rock-salt ScN (Fm-3m) was studied in PW91, where its volume equals 11.5 Å³/atom. As measured, it has a volume of 11.39 Å³/atom (diffraction). Within DFT (PBEsol), marcasite RuP2 is found to have a bulk modulus of 208 GPa. BaN2 (C2/c) was studied in PBE+D4, where its density of states within about 0.2 eV of the Fermi level equals 0.501 states/eV per atom. ZnS (R3m) was studied in PET-MAD-S 1.6 (machine-learned potential), where its volume equals 19.6 Å³/atom. Measurements on ZnS (P63mc) find a volume of 19.81 Å³/atom (diffraction). Within PET-OMat-S (machine-learned potential), Ga3Al3As2N4 (Cm) is found to have an energy of formation of -0.61 eV/atom. Within GW (G0W0 from PBE), ordered AlSe0.5S0.5 (P-3m1) is found to have a calculated band gap of 2.12 eV. SbAlNP (R3m) (at the lattice parameters of GaAlNP) was studied in DFT-LDA (remark: without LO-TO splitting), where its top optical phonon equals 654 cm-1. Au4Pt (Immm) was studied in DFT (PBEsol), where its energy of formation equals 0.02 eV/atom. HfO2 (P42/nmc) was studied in PET-MAD-S 1.6+D3(BJ) (machine-learned potential), where its bulk modulus equals 203 GPa. Experiment gives HfO2 (PbCl2 type, Pnma) a bulk modulus of 340 GPa. Within GW (G0W0 from PBE), rhombohedral CsGeBr3 (R3m) (-1% equibiaxial strain in (0001)) is found to have a calculated band gap of 2.62 eV. Within DFT-LDA, WPCl (P-6m2) is found to have a density of states within about 0.2 eV of the Fermi level of 0.654 states/eV per atom. Sr3Hf2SnO9 (P4/mmm) was studied in r2SCAN meta-GGA, where its hole mass (harmonic mean over directions) equals 1.329 m_e. Within r2SCAN meta-GGA, Sc2Se3 (Pnma) (+2% equibiaxial strain in (100)) is found to have a calculated band gap of 0.55 eV. Experiment gives unstrained Sc2Se3 (Fddd) a band gap of 2.13 eV. NbHfO4 (Pmmn) was studied in DFT (PBE), where its volume equals 11.1 Å³/atom. ordered Sc0.75In0.25N (I4/mmm) was studied in HSEsol, where its calculated band gap equals 1.58 eV. AgAlMo2O8 (P2) was studied in HSE06@PBE, where its calculated smallest direct gap equals 2.783 eV. α-Sr3P2O8 (R-3m) ([11-20] axis strained uniaxially by +1%) was studied in r2SCAN meta-GGA, where its hole mass (harmonic mean over directions) equals 2.108 m_e, its energy relative to the unstrained cell equals 0.368 meV/atom and its uniaxial stress, positive in tension equals 1.167 GPa. rock-salt ZrN ((001)-plane biaxial strain: +3%, cell clamped out of plane) was studied in DFT-LDA, where its density of states within about 0.2 eV of the Fermi level equals 0.335 states/eV per atom, its mean Fermi velocity equals 10.01 10⁵ m/s, its energy relative to the unstrained cell equals 43.63 meV/atom and its mean in-plane stress, positive in tension equals 18.39 GPa. ordered Cd0.5Zn0.5S (P63mc) was studied in DFT (PBEsol), where its lowest optical phonon at the zone centre (negative if imaginary) equals 35.06 cm⁻¹. Within PET-OMAD-S (machine-learned potential), HfTiGe2 (Pmma) (+3% biaxial strain in the (001) plane) is found to have an energy relative to the unstrained cell of 19.74 meV/atom and a mean in-plane stress, positive in tension of 5.871 GPa. MnCrBa2O6 (P-3m1) (+1% equibiaxial strain in (0001)) was studied in DFT (PBE), where its density of states within about 0.2 eV of the Fermi level equals 0.463 states/eV per atom, its spin polarisation near the Fermi level equals 78.63 %, its largest spin moment on one atom equals 2.235 μB, its energy relative to the unstrained cell equals 1.502 meV/atom and its mean in-plane stress, positive in tension equals 1.892 GPa. ordered Al0.5In0.5N (Cmmm) was studied in PET-OMat-S (machine-learned potential), where its volume equals 10.8 Å³/atom. Within PET-OMAD-S+D3(BJ) (machine-learned potential), B2AlSb3 (C2221) is found to have a bulk modulus of 83 GPa. InBr (Cmcm) (+2% uniaxial strain along [100], other dimensions held) was studied in rev-vdW-DF2, where its energy relative to the unstrained cell equals 0.902 meV/atom and its uniaxial stress, positive in tension equals 0.522 GPa. Within MACE-MPA-0 (machine-learned potential), B32 AlLi (+1% equibiaxial strain in (111)) (remark: without LO-TO splitting) is found to have a top optical phonon of 356 cm-1. MoNb (Pm-3m) was studied in revTPSS, where its volume equals 16.5 Å³/atom. Within r2SCAN meta-GGA, Be5Hf (P6/mmm) is found to have a volume of 10.1 Å³/atom. AuBiTe2 (P3m1) was studied in PET-OMat-S (machine-learned potential), where its volume equals 37.9 Å³/atom. dolomite-type BaB2TiO6 (+3% [0001] uniaxial strain, lateral dimensions fixed) was studied in DFT (PBEsol), where its mean distance to the nearest neighbour equals 1.576 Å, its shortest distance from O to its first shell of neighbours equals 1.379 Å and its longest distance from O to its first shell of neighbours equals 1.379 Å. Cu3Ni (Pm-3m) (at the lattice parameters of PtCu3) was studied in DFT-LDA (remark: without LO-TO splitting), where its top optical phonon equals 224 cm-1. Within DFT-LDA, ordered InSb0.75P0.25 (P-43m) (at the lattice parameters of In4As3P) is found to have a calculated band gap of 0.21 eV. RuBiO3 (Pm-3m) was studied in DFT (PBEsol), where its volume equals 12.1 Å³/atom.